Experimentally, undoped CuCNS (P63mc) has a band gap of 3.6 eV. According to HSE, an In_{Cu} center in CuCNS [P6_3mc, hexagonal] (1 in every 18 substituted) has a theoretical largest E_g near the Fermi energy of 3.378 eV and a theoretical E_LUMO − E_HOMO of 3.378 eV.

At the HSE level, the (11-20) surface of FrLuS2 [P63/mmc] (9.9 Å film) shows a specific surface energy of 0.48 J/m².

According to DFT-LDA, a Te_{Se} center (site 1 of 3) in ordered Sn0.5Ge0.5S0.5Se1.5 [P-1, triclinic] (1 in every 12 substituted) has a theoretical E_LUMO − E_HOMO of 0.000 eV.

According to r²SCAN, TaRhCu4 [F-43m, cubic] has a formation enthalpy of -0.15 eV per atom.

According to SCAN+rVV10, Pd substituting for Ag in CaAg2O4 [I41/a] (1 in 8) has a theoretical E_LUMO − E_HOMO of 0.432 eV.

At the r2SCAN-L level, ordered Cs0.5Rb0.5K2OCl [P4/m, tetragonal] shows an electron effective mass of 0.42 m_e.

According to HSE, a Sn_{Ga} center in RuCoGaGe [F-43m, cubic] (1 in every 8 substituted) (remark: doubtful) has an energy of substitution of 1.88 eV.

At the GGA-PBEsol level, Ba2CuN2 [I4/mmm, tetragonal] shows an atomic volume of 20.6 A^3/atom.

According to r²SCAN, TiTaNbC3 [P3m1] has a cell parameter a of 3.136 Å and a c-axis lattice parameter of 15.34 Å.

According to HSEsol, a sheet of Li2PdBr6 [P-31m] (3 layers) has an EA of 5.66 eV.

According to r²SCAN, the (001) surface of K2NiF4 [I4/mmm] (6.5 Å film) (remark: not the ground state) has an ionization potential (IP) of 4.36 eV.

According to HSEsol, a Li_{Mg} center in Mg2Cu3Ge [P6_3/mmc, hexagonal] (1 in every 12 substituted) has an average DOS within approximately ±0.4 eV of the Fermi level of 0.165 states/eV per atom.

At the r²SCAN level, Hf4Zr3Ti [Pmn21] shows a cell parameter a of 10.06 Å, a length of lattice vector b of 6.375 Å, a c-axis lattice parameter of 5.528 Å, a mass per unit volume of 9.695 g/cc, an average nearest-neighbor distance of 3.092 Å and a minimum distance between any two atoms of 3.069 Å.

At the r2SCAN+rVV10 level, an Al_{Sn} center in PbSnTe2 [Amm2, orthorhombic] (1 in every 6 substituted) shows an energy of substitution of 0.44 eV.

At the GAM level, Zr2TiNb2N5 [I4mm, tetragonal] shows an average DOS within approximately ±0.4 eV of the Fermi level of 0.432 states/eV per atom.

At the r²SCAN level, a Ta_{Hf} center in HfIrAl5 [P4/mmm, tetragonal] (1 in every 4 substituted) shows an average DOS within approximately ±0.4 eV of the Fermi level of 0.341 states/eV per atom.